{"formula": "C18H10Cl2N2O4", "sg": "P21/c, No. 14", "case": "at 2 GPa", "xc": "LDA", "remark": "doubtful: a label or description may not fit the structure that was computed", "theoretical band gap [eV]": 0.00}
{"formula": "β-Mn2V2O7", "sg": "C2/m", "case": "-1.6% biaxial strain in the (001) plane", "xc": "GAM", "theoretical band gap [eV]": 1.19, "measured": "unstrained Mn2V2O7 (beta, monoclinic thortveitite-like, C2/m): band gap 1.75 eV (powder, UV-vis diffuse reflectance)"}
{"formula": "Ti2CuAl", "sg": "Pmmm, No. 47", "case": "+1.5% biaxial strain in the (001) plane", "xc": "optB88-vdW", "theoretical band gap [eV]": 0.00}
{"formula": "C6H3F3", "sg": "C2/c", "xc": "MN12-SX", "theoretical band gap [eV]": 5.64}
{"formula": "carbon bisulfide", "sg": "Pbcn, No. 60", "case": "at 1.5 GPa", "xc": "HISS", "theoretical band gap [eV]": 3.78}
{"formula": "ordered MoTe0.25S1.75", "sg": "R3m, No. 160", "xc": "HSE", "theoretical band gap [eV]": 1.47}
{"formula": "LaLiCdAs2", "sg": "P3m1", "case": "+0.75% biaxial strain in the (0001) plane", "xc": "DSH", "theoretical band gap [eV]": 1.23}
{"formula": "CaPtGe2", "sg": "R-3m, No. 166", "case": "on the lattice of BaPtGe2", "xc": "r2SCAN+rVV10", "theoretical band gap [eV]": 0.00}
{"formula": "Ba2Sr2TiGeS8", "sg": "Pm", "case": "on the lattice of Ba2Sr2PbGeS8", "xc": "HSE", "theoretical band gap [eV]": 3.31}
{"formula": "Zn4O3S", "sg": "I-42m, No. 121", "case": "+1.6% uniaxial strain along [110]", "xc": "HSE", "theoretical band gap [eV]": 2.27}
{"formula": "Co6VSi4", "sg": "P-6m2", "xc": "BEEF-vdW", "theoretical band gap [eV]": 0.00}
{"formula": "CaB2O3F2", "sg": "P31m, No. 157", "xc": "r²SCAN", "theoretical band gap [eV]": 7.78}
{"formula": "MnAlGe", "sg": "Pmmn", "case": "spins 90° spiral", "xc": "HISS", "theoretical band gap [eV]": 0.00, "measured": "MnAlGe (P4/nmm): band gap 0 eV (metallic, no gap)"}
{"formula": "Al7N2P5", "sg": "I-4m2, No. 119", "case": "on the lattice of Ga7N2P5", "xc": "AM05", "theoretical band gap [eV]": 0.84}
{"formula": "NbMo3", "sg": "Immm", "xc": "r²SCAN", "theoretical band gap [eV]": 0.00}
{"formula": "Hf4Zr2FeAs2", "sg": "Amm2, No. 38", "xc": "LDA", "theoretical band gap [eV]": 0.00}
{"formula": "MnP-type molybdenum monoarsenide", "case": "+1.5% uniaxial strain along [010]", "xc": "vdW-DF3-opt1", "theoretical band gap [eV]": 0.00}
{"formula": "TaV3O8", "sg": "R-3, No. 148", "xc": "HSE", "theoretical band gap [eV]": 0.00}
{"formula": "MnFe5PtCo", "sg": "Amm2, No. 38", "case": "at 5 GPa", "xc": "GGA-PBEsol", "theoretical band gap [eV]": 0.00}
{"formula": "AgF2H", "sg": "R-3m, No. 166", "case": "+2% biaxial strain in the (0001) plane, other dimensions held", "xc": "HSE", "theoretical band gap [eV]": 3.57}
{"formula": "CaNi4O8", "sg": "R-3m, No. 166", "xc": "r²SCAN", "remark": "doubtful: the gap is so narrow that the bands may be crossed or inverted", "theoretical band gap [eV]": 0.07}
{"formula": "Cu3Se2", "sg": "R32, No. 155", "case": "at 8 GPa", "xc": "HSE", "theoretical band gap [eV]": 0.00}
{"formula": "Ta2TiSiC4", "sg": "P3m1, No. 156", "case": "+2% biaxial strain in the (10-10) plane", "xc": "GGA-PBEsol", "theoretical band gap [eV]": 0.00}
{"formula": "PtGe4", "sg": "P3121, No. 152", "xc": "OFR2", "theoretical band gap [eV]": 0.00}
{"formula": "ScFeC2", "sg": "Amm2, No. 38", "xc": "PBEsol+DMFT", "theoretical band gap [eV]": 0.00}
{"formula": "V5Al2C3", "sg": "R-3m, No. 166", "xc": "HSE", "theoretical band gap [eV]": 0.00}
{"formula": "NbMoWReSe8", "sg": "Pmm2, No. 25", "case": "+1.5% biaxial strain in the (010) plane", "xc": "r2SCAN+D3(BJ)", "theoretical band gap [eV]": 0.00}
{"formula": "AgCNSe", "sg": "Pnnm", "case": "+1.2% biaxial strain in the (010) plane", "xc": "HSE", "theoretical band gap [eV]": 3.09}
{"formula": "TaIr", "sg": "Cmcm, No. 63", "xc": "HSE", "theoretical band gap [eV]": 0.00}
{"formula": "CoPtPd2Si5", "sg": "P3m1, No. 156", "case": "+3% uniaxial strain along [0001], other dimensions held", "xc": "rMS-RPBEl", "theoretical band gap [eV]": 0.00}
{"formula": "MgCd3Se3Te", "sg": "Amm2", "xc": "HSE", "theoretical band gap [eV]": 1.52}
{"formula": "Lu2NbVO8", "sg": "C2, No. 5", "case": "at 1.5 GPa", "xc": "HSE", "theoretical band gap [eV]": 4.16}